| Compound | Symmetry | Case | measured | Theory | Remark | Result |
|---|---|---|---|---|---|---|
| Pb2FeNbO6 | Fm-3m | +2.4% uniaxial strain along [110] | - | r²SCAN | not the ground state | total magnetic moment per atom 0.5 μ_B/atom |
| C5H5NO3S | P21/c | - | b = 15.583 Å (single crystal, 298 K, single-crystal X-ray diffraction, on the paper's own axes) | r2SCAN+D3(BJ) | doubtful: two programs disagree under rVV10 | lattice parameter b 15.21 Å |
| Pd7AgCuSn3 | Imm2, #44 | - | - | HISS | - | average DOS within approximately ±0.4 eV of the Fermi level 0.275 states/eV per atom |
| omega-phase titanium | - | +0.5% [0001] uniaxial strain | - | GFN1-xTB (tight binding) | - | elastic strain energy 0.481 meV per atom; uniaxial stress (tension positive) 1.029 GPa |
| Ta5Ga6 | Cmmm, #65 | pressure: 20 GPa | - | r²SCAN | - | average DOS within approximately ±0.4 eV of the Fermi level 0.375 states/eV per atom |
| TiW2Al5 | P4/mmm, #123 | -0.5% [110] uniaxial strain | - | PBEsol | - | average DOS within approximately ±0.2 eV of the Fermi level 0.599 states/eV per atom; elastic strain energy 0.270 meV per atom; uniaxial stress (tension positive) -1.312 GPa |
| Ge3SnSe2Te2 | P4mm | -0.8% uniaxial strain along [110] | - | PET-OMat-S (machine-learned potential) | - | elastic strain energy 0.735 meV per atom; uniaxial stress (tension positive) -1.041 GPa |
| Y2TiMoCSi2 | P1, #1 | - | - | MACE-MPA-0 (machine-learned potential) | - | energy relative to the Cm ordering with 100% unlike pairs 6.844 meV per atom |
| YCuCoGe2 | I-4m2 | - | - | MGGAC | - | total magnetic moment per atom 0.3 μ_B/atom |
| NbSn2SSe5 | P3m1, #156 | pressure: 3 GPa | - | HSE06+D3(BJ) | - | computed bandgap energy 0.0 eV |
| Na2SnI4 | Cmmm, #65 | - | - | WC | - | electron band mass 0.44 mₑ |
| Fe2Ir4Au3 | C2/m, #12 | - | - | HSE06 | - | computed bandgap energy 0.0 eV |